DFT results

gallium vanadium carbide GaVC2 in P3m1, No. 156, (11-20) facet, 8.4 Å thick film
functional: revPBE
DOS near EF (about ±0.2 eV): 0.369 states/eV per atom

intermetallic PdPt(100) slab in P4/nmm, No. 129, 5.5 Å thick film
functional: DFT-r2SCAN
E_vac − EF: 5.24 eV

CoSn2 in I4/mcm, (101) surface, 10.2 Å film
functional: DFT-r2SCAN
E_vac − EF: 4.38 eV

2H-WTe2 in P63/mmc, No. 194, freestanding sheet, 2 monolayers
functional: DFT-PBE
calculated band-gap energy: 1.02 eV
measured: WTe2 (1T', 6-layer polytype): band gap = 0.06 eV (quantum spin Hall monolayer on bilayer graphene/6H-SiC, ARPES)

intermetallic WMo3 in C2/m, No. 12
functional: DFT-r2SCAN
a-axis lattice constant: 9.487 Å
lattice parameter b: 4.463 Å
c-axis length: 6.320 Å
mass per unit volume: 12.42 g/cm^3
average distance from each atom to its closest neighbor: 2.733 Å
β (conventional cell): 109.5 deg

In2AlGaAs3Sb in Pmm2
functional: DFT (LDA)
average volume per atom: 26.2 A^3/atom

Ge2SSe in Pmn21, No. 31, biaxially strained by +2.4% in the ordered crystal's own (010) plane
functional: DFT (LDA)
calculated largest spacing between adjacent energy levels near the Fermi level: 1.029 eV
calculated energy gap between occupied and unoccupied states: 1.029 eV
measured: unstrained Ge2SSe (alloy, Pnma): band gap = 1.28 eV (optical absorption)

zinc tin oxide ZnSnO3 in C2/m, No. 12
functional: MACE-MPA-0+D3(BJ) (machine-learned potential)
bulk elastic modulus: 128 GPa

yttrium scandium aluminum nitride YScAlN3 in P3m1, No. 156, (11-20) facet, 6.4 Å thick film
functional: DFT-PBEsol
surface energy γ: 2.05 J/m2

WSSe in Cm, No. 8, freestanding sheet, 1-layer slab
functional: PBE+D3(BJ)
average distance from each atom to its closest neighbor: 2.455 Å
thickness t measured between outermost atomic centres: 3.264 Å
a-axis lattice constant: 3.220 Å

magnesium tantalum niobium oxide MgTaNbO6 in P42nm, No. 102, (100) facet, 9.5 Å thick film
functional: DFT-PBEsol
E_vac − E_VBM: 7.98 eV

AuCuSn2, (10-10) film, about 7 Å thick, with Ge for the outermost Sn
functional: DFT-r2SCAN
DOS near EF (about ±0.2 eV): 0.426 states/eV per atom